Pb2RhF7 (P21/c): theory against experiment

Volume: calculated: r2SCAN 14.6 Å³/atom | expt.: 14.57 Å³/atom (diffraction)